Computed values

According to DFT-PBEsol, SnGe5N8 (Pm) (remark: doubtful) has a hole conductivity effective mass (directional harmonic mean) of 4.354 m_0.

According to MS1, Mn2Ni3Ag (P4/mmm) has a net magnetic moment μ of 1.64 μB per atom.

When Ta3S2 (Aem2) is measured, the volume is 18.05 Å³/atom (diffraction). At the r²SCAN+rVV10 level, Ta3S2 (I4/mmm) shows a V/N of 17.3 Å³/atom.

According to r²SCAN+D4, Sr2Ag (I4/mmm) (remark: doubtful) has a DOS near E$_{F}$ (about ±0.2 eV) of 0.887 states/eV per atom.